Computed values

Q: What does MACE-MPA-0 (machine-learned potential) give for B<sub>2</sub>N<sub>7</sub>Sc<sub>5</sub> in C2/m (remark: without LO-TO splitting)?
A: The highest zone-center phonon is 1105 cm⁻¹.

Q: What does r2SCAN give for CuNaS in P4/nmm (+1% (001) biaxial strain) (remark: without LO-TO splitting)?
A: The highest zone-center phonon is 267 cm⁻¹.

Task: estimate the MACE-MPA-0 (machine-learned potential) result for Au<sub>3</sub>Mn<sub>2</sub>Rh<sub>3</sub> in P-4m2 (remark: without LO-TO splitting).
Answer: highest zone-center phonon 201 cm⁻¹

Task: estimate the PBEsol result for a sheet of FeSe (remark: doubtful; without LO-TO splitting).
Answer: highest zone-center phonon 347 cm⁻¹

Q: What does PBEsol give for Al<sub>2</sub>AsP in R3m (remark: without LO-TO splitting)?
A: The highest zone-center phonon is 417 cm⁻¹.

Task: estimate the PBEsol result for CdMg<sub>2</sub>O<sub>4</sub>Zn in P4/mmm (+2% biaxial (110) strain at constant perpendicular cell length) (remark: without LO-TO splitting).
Answer: highest zone-center phonon 526 cm⁻¹

Q: What does SCAN give for γ-AlTi in P4/mmm (remark: doubtful: differences from other cells or methods may come from unequal k-meshes, smearings or other settings; without LO-TO splitting)?
A: The highest zone-center phonon is 355 cm⁻¹.

Q: What does PBE give for CCaN<sub>2</sub> in R-3m (remark: without LO-TO splitting)?
A: The highest zone-center phonon is 2050 cm⁻¹.
As measured, it has a highest zone-centre phonon of 2031 cm⁻¹ (powder, IR absorption).